LDA predicts that tetragonal Hf2Au (space group I4/mmm) (+0.8% biaxial strain in the (001) plane) has a density of states within about 0.2 eV of the Fermi energy of 0.379 states/eV per atom and an average Fermi velocity of 4.735 10⁵ m/s.
WC predicts that TiRu2Ga (space group P4/mmm) (on the lattice of TiRu2Al) has a density of states within about 0.2 eV of the Fermi energy of 0.598 states/eV per atom and an average Fermi velocity of 3.958 10⁵ m/s.
LDA predicts that hexagonal TaP (space group P-6m2) (on the lattice of MoP) has a density of states within about 0.2 eV of the Fermi energy of 0.157 states/eV per atom and an average Fermi velocity of 4.606 10⁵ m/s.
optB86b-vdW gives tetragonal BaNi2As2 (space group I4/mmm) a density of states within about 0.2 eV of the Fermi energy of 0.758 states/eV per atom.
r2SCAN predicts that MgCu2-type SrAl2 has a density of states within about 0.2 eV of the Fermi energy of 0.471 states/eV per atom, a polarization-averaged intraband plasma energy of 5.346 eV and a (ρλ)_avg over directions of 13.35 10⁻¹⁶ Ω m².
PBE gives cubic NiWMoAl (space group F-43m) (on the lattice of TiWMoAl) a density of states within about 0.2 eV of the Fermi energy of 0.872 states/eV per atom, an average Fermi velocity of 2.952 10⁵ m/s and a maximum site-projected spin moment of 0.000 μ_B.
PBE gives 3C-Ag (+4.5% shear strain between [001] and [110]) a density of states within about 0.2 eV of the Fermi energy of 0.273 states/eV per atom, an average Fermi velocity of 13.92 10⁵ m/s, a polarization-averaged intraband plasma energy of 8.963 eV, a (ρλ)_avg over directions of 8.744 10⁻¹⁶ Ω m² and a shear stress of 1.234 GPa. As measured, unstrained Ag (Fm-3m) has a plasma energy of 9.2 eV (optical constants).
r2SCAN predicts that alpha-Ti (space group P63/mmc) (+3% biaxial strain in the (0001) plane, other dimensions held) has a density of states within about 0.2 eV of the Fermi energy of 0.957 states/eV per atom, an average Fermi velocity of 3.075 10⁵ m/s, a polarization-averaged intraband plasma energy of 3.838 eV, an ab-plane unscreened plasma frequency of 3.853 eV, a Drude plasma energy ħω_p along the c axis of 3.806 eV and a (ρλ)_avg over directions of 12.12 10⁻¹⁶ Ω m². Measurements on unstrained Ti (P63/mmc) find a plasma energy of 2.52 eV (Drude fit by eye to infrared optical constants).